{"compound": "monoclinic PbRuO3", "space_group": "P21/m, #11", "method": "DFT (LDA)", "remark": "doubtful", "directionally averaged hole effective mass (harmonic mean) [m_e]": 1.713}
{"compound": "tetragonal ZnPb4S3Se2", "space_group": "I4/mmm, #139", "method": "DFT (r2SCAN)", "remark": "doubtful", "directionally averaged hole effective mass (harmonic mean) [m_e]": 0.404}
{"compound": "orthorhombic strontium pyrotantalate (Sr2Ta2O7)", "space_group": "Cmc21, #36", "method": "TASK", "remark": "doubtful", "directionally averaged hole effective mass (harmonic mean) [m_e]": 1.848}
{"compound": "hafnon (hafnium orthosilicate)", "system": "+1% uniaxial strain along [001], other dimensions held", "method": "AM05", "directionally averaged hole effective mass (harmonic mean) [m_e]": 2.306, "strain energy [meV atom⁻¹]": 1.426, "uniaxial stress (tension positive) [GPa]": 4.706}
{"compound": "chalcopyrite copper aluminum sulfide", "system": "+1% biaxial strain in the (001) plane", "method": "DFT (r2SCAN)", "directionally averaged hole effective mass (harmonic mean) [m_e]": 0.891, "strain energy [meV atom⁻¹]": 1.030, "average in-plane stress (tensile positive) [GPa]": 0.975, "measured": "unstrained CuAlS2 (I-42d): hole mass = 1.1 m_e (single crystal, heavy holes, topmost valence band V1, from exciton translation mass 1.0-1.3, exciton reflectivity analysis)"}
{"compound": "orthorhombic zirconium trisulfide (ZrS3)", "space_group": "Cmcm, #63", "system": "at 3 GPa", "method": "GFN1-xTB (tight binding)", "remark": "doubtful: it relaxed to a cell whose proportions differ from the given one's by over 8%", "directionally averaged hole effective mass (harmonic mean) [m_e]": 1.756, "measured": "ZrS3 (P21/m) at ambient pressure: hole mass = 0.87 m_e (along b, nano-ARPES)"}
{"compound": "rhombohedral MgScAlHfO6", "space_group": "R3, #146", "system": "on the lattice of MgAlGaHfO6", "method": "DFT (r2SCAN)", "remark": "doubtful", "directionally averaged hole effective mass (harmonic mean) [m_e]": 1.252}
{"compound": "triclinic C2F6Hg2O6S2", "space_group": "P-1, #2", "system": "at 6 GPa", "method": "DFT (LDA)", "directionally averaged hole effective mass (harmonic mean) [m_e]": 4.994}